DFT results

1. jadeite (AlNaSi2O6), neutral Na-site vacancy, calculated in a cell of 40 atoms: MS2 calculated largest energy gap near the Fermi level 5.594 eV, calculated highest occupied to lowest unoccupied eigenvalue gap 0.000 eV
2. MoSSe (P-6m2, hexagonal), neutral Se-on-S antisite, +2% biaxial strain in the (0001) plane, 24-atom supercell: rSCAN calculated largest energy gap near the Fermi level 0.555 eV, calculated highest occupied to lowest unoccupied eigenvalue gap 0.555 eV [experiment: MoSSe (P3m1): band gap 1.96 eV (film, 1 layer, 13 K, scanning tunnelling spectroscopy)]
3. ZnBeO2 (P3m1, trigonal), In replacing Zn (site 2 of 3), dopant: In, 11.1%: PBE0 (remark: doubtful: the moment doesn't fit the electron count, so bands are partly filled on this k-mesh) calculated largest energy gap near the Fermi level 1.368 eV, calculated highest occupied to lowest unoccupied eigenvalue gap 0.000 eV, net μ_spin per cell 0.556 μB, maximum site-projected spin moment 0.080 μB
4. NaCl-type cesium hydride, Rb replacing Cs, 1 of 27 replaced: GGA-PBEsol calculated largest energy gap near the Fermi level 2.060 eV, calculated highest occupied to lowest unoccupied eigenvalue gap 2.060 eV [experiment: CsH (Fm-3m): band gap 4.4 eV (at zero pressure)]
5. ordered Sn0.2Si0.8C (Cm, monoclinic), Sb replacing Sn, 1 of 5 replaced: r²SCAN calculated largest energy gap near the Fermi level 1.334 eV, calculated highest occupied to lowest unoccupied eigenvalue gap 0.000 eV
6. ordered W0.5Mo0.5S1.25Se0.75 (P3m1, trigonal): r2SCAN+rVV10 calculated largest energy gap near the Fermi level 0.743 eV, calculated highest occupied to lowest unoccupied eigenvalue gap 0.743 eV
7. SnPtS3Se (P3m1), As substituting for Se, under -0.8% of biaxial strain in the (0001) plane (on the ordered crystal's own axes), 1 in 4: HSE (remark: doubtful) calculated largest energy gap near the Fermi level 0.705 eV, net μ_spin per cell 0.000 μB, maximum site-projected spin moment 0.000 μB
8. Al2Se3 (Cc), Sb substituting for Se (site 1 of 3), 5.56% Sb: HSE03 (remark: doubtful: a missing or small moment may come from starting with too little spin, or none) calculated largest energy gap near the Fermi level 1.037 eV, calculated highest occupied to lowest unoccupied eigenvalue gap 0.000 eV, net μ_spin per cell 0.000 μB, maximum site-projected spin moment 0.000 μB [experiment: undoped Al2Se3 (α, monoclinic, Cc): band gap 3.1 eV]
9. brookite titanium dioxide: HSE calculated largest energy gap near the Fermi level 3.884 eV, calculated highest occupied to lowest unoccupied eigenvalue gap 3.884 eV [experiment: band gap 3.0 eV (brookite)]
10. NbCuCs2Se4 (Fddd, orthorhombic), Zn replacing Cu, dopant: Zn, 16.7%: HSEsol calculated largest energy gap near the Fermi level 1.684 eV, calculated highest occupied to lowest unoccupied eigenvalue gap 0.675 eV, net μ_spin per cell 1 μB, maximum site-projected spin moment 0.307 μB
11. Zn2MgO3 (Cm, monoclinic), neutral Mg-on-Zn antisite (site 3 of 4), calculated in a cell of 36 atoms: mBJ calculated largest energy gap near the Fermi level 3.437 eV, calculated highest occupied to lowest unoccupied eigenvalue gap 3.437 eV [experiment: Zn2MgO3 (alloy, P63mc): band gap 3.99 eV (film, optical transmission)]
12. t-zirconia, neutral Li interstitial, calculated in a cell of 24 atoms: HSE03 calculated largest energy gap near the Fermi level 5.138 eV, calculated highest occupied to lowest unoccupied eigenvalue gap 0.120 eV, maximum site-projected spin moment 0.076 μB [experiment: undoped ZrO2 (tetragonal, P42/nmc): band gap 5.8 eV]
13. 3C-silicon carbide (F-43m, cubic), neutral Si-site vacancy, calculated in a cell of 32 atoms: PBE+D3(BJ) calculated largest energy gap near the Fermi level 0.450 eV, calculated highest occupied to lowest unoccupied eigenvalue gap 0.000 eV [experiment: undoped SiC (3C, F-43m): band gap 2.39 eV]
14. 3C-gallium phosphide, neutral O interstitial, calculated in a cell of 32 atoms: r2SCAN+D3(BJ) calculated largest energy gap near the Fermi level 1.679 eV, calculated highest occupied to lowest unoccupied eigenvalue gap 1.679 eV [experiment: undoped GaP (F-43m): band gap 2.26 eV (300 K)]
15. Zr2GeSiO8 (I-4), neutral O vacancy (next to 1 Ge), 24-atom cell: RPBE calculated largest energy gap near the Fermi level 2.878 eV, calculated highest occupied to lowest unoccupied eigenvalue gap 2.878 eV
16. ordered Sn0.5Si0.5O2 (Cmmm, orthorhombic), F replacing O (next to 2 Si), 12.5% F-doped, +1% (001) epitaxial strain ({001} in tetragonal indexing): PBE+D3(BJ) calculated largest energy gap near the Fermi level 1.357 eV, calculated highest occupied to lowest unoccupied eigenvalue gap 0.000 eV
17. wurtzite gallium nitride, neutral Ga-site vacancy, calculated in a cell of 36 atoms: HSE06@PBE calculated largest energy gap near the Fermi level 1.081 eV, calculated highest occupied to lowest unoccupied eigenvalue gap 0.479 eV, net μ_spin per cell 2.979 μB, maximum site-projected spin moment 0.238 μB [experiment: undoped GaN (wurtzite, P63mc): band gap 3.4 eV (optical)]
18. HfZrO4 (P-4m2): mBJ calculated largest energy gap near the Fermi level 5.393 eV, calculated highest occupied to lowest unoccupied eigenvalue gap 5.393 eV
19. ilmenite-type zinc metagermanate (R-3, rhombohedral), neutral Ge-site vacancy, calculated in a cell of 40 atoms: HSE calculated largest energy gap near the Fermi level 2.301 eV, calculated highest occupied to lowest unoccupied eigenvalue gap 0.000 eV, net μ_spin per cell 4 μB, maximum site-projected spin moment 0.545 μB
20. potassium iodide (Fm-3m, cubic), neutral I interstitial, calculated in a cell of 32 atoms: GGA-PBEsol calculated largest energy gap near the Fermi level 3.232 eV, calculated highest occupied to lowest unoccupied eigenvalue gap 0.000 eV [experiment: undoped KI (Fm-3m): band gap 6.3 eV]
21. magnesium orthosilicate (I41/amd, tetragonal): PBE0 calculated largest energy gap near the Fermi level 7.673 eV, calculated highest occupied to lowest unoccupied eigenvalue gap 7.673 eV [experiment: Mg2SiO4 (forsterite, Pnma): band gap 8.4 eV (single crystal)]
22. Zn6S5Se (P3m1, trigonal), P replacing S (site 1 of 5), dopant: P, 20%: r²SCAN (remark: doubtful) calculated largest energy gap near the Fermi level 1.423 eV
23. WSSe, nanosheet: GGA-PBE calculated largest energy gap near the Fermi level 1.701 eV, calculated highest occupied to lowest unoccupied eigenvalue gap 1.701 eV
24. Al3ScC3 (P63/mmc, hexagonal), Sn replacing Al (4-fold site), 1 of 18 replaced: optB88-vdW calculated largest energy gap near the Fermi level 0.207 eV, calculated highest occupied to lowest unoccupied eigenvalue gap 0.000 eV
25. Mg4AlNbO8 (I-4): HSE06@PBE calculated largest energy gap near the Fermi level 5.166 eV, calculated highest occupied to lowest unoccupied eigenvalue gap 5.166 eV
26. HfO2 (P42/nmc): r²SCAN calculated largest energy gap near the Fermi level 5.294 eV, calculated highest occupied to lowest unoccupied eigenvalue gap 5.294 eV [experiment: HfO2 (phase not stated): band gap 5.78 eV]
27. lead titanate (Cmm2, orthorhombic), with -2.4% equibiaxial strain applied parallel to (110): r²SCAN calculated largest energy gap near the Fermi level 2.146 eV, calculated highest occupied to lowest unoccupied eigenvalue gap 2.146 eV
28. Al4Ga3P2As5 (Cm, monoclinic), Sn replacing Al (site 1 of 4), dopant: Sn, 25%: r2SCAN+D3(BJ) calculated largest energy gap near the Fermi level 1.329 eV, calculated highest occupied to lowest unoccupied eigenvalue gap 0.000 eV
29. PbGe3O8 (Immm, orthorhombic): HSE06@PBE calculated largest energy gap near the Fermi level 2.141 eV, calculated highest occupied to lowest unoccupied eigenvalue gap 2.141 eV
30. Sr2NCl (R-3m), neutral Cl vacancy, under +1% of biaxial strain in the (0001) plane, 28-atom cell: HSE06@PBE calculated largest energy gap near the Fermi level 0.994 eV, calculated highest occupied to lowest unoccupied eigenvalue gap 0.909 eV, net μ_spin per cell 1 μB, maximum site-projected spin moment 0.013 μB
31. zinc-blende Si0.5Ge0.5: HSE06@PBE calculated largest energy gap near the Fermi level 1.087 eV, calculated highest occupied to lowest unoccupied eigenvalue gap 1.087 eV [experiment: Si0.5Ge0.5 (alloy, amorphous): optical gap 1.43 eV (film, hydrogenated a-Si,Ge:H, about 50 at.% Ge, magnetron sputtered, Tauc plot)]
32. ordered Mg0.375Zn0.625O (Amm2, orthorhombic): HSE06@PBE calculated largest energy gap near the Fermi level 3.366 eV, calculated highest occupied to lowest unoccupied eigenvalue gap 3.366 eV